First-principles data

Compound	Symmetry	System	Method	Remark	Result	measured
RuNiSi₄ (ruthenium nickel silicide)	P4/mmm	(101) face, film thickness 15.9 Å	PET-OMAD-S (machine-learned potential)	doubtful: the cells may differ in a second way, such as a distortion that only some of them made, so their differences needn't come from the stated change	E_surf 1.30 J m-2	-
ZrTiN (zirconium titanium nitride)	Pmn2₁	(100) face, film thickness 4.8 Å	DFT (r2SCAN)	doubtful: it includes the strain energy of another functional's geometry	E_surf 2.38 J m-2	-
Hf₂ZrNb₂S₁₀ (hafnium zirconium niobium sulfide)	-	Sb_S (site 6 of 10) in a sheet, 5% Sb doping	DFT-LDA	-	DOS within ~0.4 eV of E_F 0.307 states/eV per atom	-
GaAlP2	P3m1	neutral P vacancy (next to 3 Al and 1 Ga), 36-atom cell, from the pure elements	DFT (PBEsol)	doubtful: it includes the strain energy of another functional's geometry	formation energy 3.98 eV	-
palladium diselenide	Pa3̄	I_Se, 1-in-16 replacement	PET-OMAD-S (machine-learned potential)	-	substitution energy 0.65 eV	-
Ga₃Al₂As₄Sb	Cm	Ge_Ga (site 3 of 3), 1-in-9 replacement	DFT (r2SCAN)	doubtful: it includes the strain energy of another functional's geometry	substitution energy 1.42 eV	-
ordered Mg₀.₅Zn₀.₅O(100)	Pmmn	film thickness 4.6 Å	DFT (PBE)	-	calculated band gap 0.00 eV	Mg0.5Zn0.5O (alloy, P63mc): band gap = 4.5 eV (film)
Li₂HfMoO₆ (lithium hafnium molybdenum oxide)	C2	-	DFT (PBE)	-	V/N 12.6 Å³/atom	-